Simulation summary

AgSbS2 (silver antimony sulfide) (space group No. 62)
functional: r²SCAN
V/N: 23.9 Å3/atom
observed: AgSbS2 (C2/c): volume = 23.17 Å³/atom (diffraction)

La2Zr2O5S2 (space group No. 139), at 6 GPa
functional: r2SCANh+SOC
V/N: 17.2 Å3/atom

C2Si3 (space group No. 8)
functional: HSE12s
V/N: 11.6 Å3/atom

Li2BeSiTe4 (space group I-4)
functional: PBEsol+D3(BJ)
V/N: 25.5 Å3/atom